DFT results

Within PET-OMat-S (machine-learned potential), Al2AsSb (space group P-4m2) (at 3 GPa) is found to have an atomic volume of 25.5 Å³ per atom.
Within PBEsol, Y4Bi3As (space group Pm-3m) is found to have a ΔHf of -1.06 eV per atom.
Measurements on Ag (Fm-3m) find a band gap of 0 eV (a metal, no gap). 4H-silver was studied in optB86b-vdW, where its calculated energy gap equals 0.00 eV.
Within PBEsol, antifluorite sodium telluride (uniaxial strain ε = -1.6% along [110]) is found to have a B0 of 21 GPa.
NaNCO (space group R3m) was studied in PBE, where its hole effective mass mh* harmonically averaged over directions equals 2.628 m_e.
Within r2SCAN, MoSiC2 (space group R3m) is found to have an atomic volume of 11.6 Å³ per atom.
Experiment gives ZrRu (Pm-3m) a volume of 17.21 Å³/atom (diffraction). Within LDA, B2 ZrRu (space group Pm-3m) is found to have an atomic volume of 16.4 Å³ per atom.
HfC2 (space group P6/mmm) (using the HfB2 cell parameters) was studied in PBEsol, where its electronic density of states near the Fermi level (within about 0.2 eV) equals 0.291 states/eV per atom and its average electron speed at the Fermi level equals 8.243 10⁵ m/s.
ordered AlP0.5As0.5 (space group P3m1) (under biaxial strain of +3.6% in the (0001) plane, other dimensions fixed) was studied in LDA, where its calculated smallest valence-to-conduction band gap at the same k-point equals 1.408 eV.
Within LDA (VWN), NbZr2CN2 (space group P3m1) is found to have an electronic density of states near the Fermi level (within about 0.2 eV) of 0.312 states/eV per atom.
ordered InP0.5Sb0.5 (space group R-3m) was studied in PET-OMat-S (machine-learned potential), where its lowest q = 0 optical phonon frequency ν_opt (minus sign if imaginary) equals 60.29 cm-1.
Experiment gives Pt2Si (I4/mmm) a resistivity of 35.2 μΩ cm (film, 295 K, four-point probe). tetragonal diplatinum silicide (biaxially strained by -0.5% in the (001) plane) was studied in PBEsol, where its e-ph resistivity at 300 K (I ∥ ab) equals 4.584 micro-ohm cm, its phonon contribution to the c-axis resistivity at 300 K equals 3.398 micro-ohm cm, its electron-phonon coupling constant λ equals 0.252 and its mean free path of electrons at 300 K equals 36.08 nm.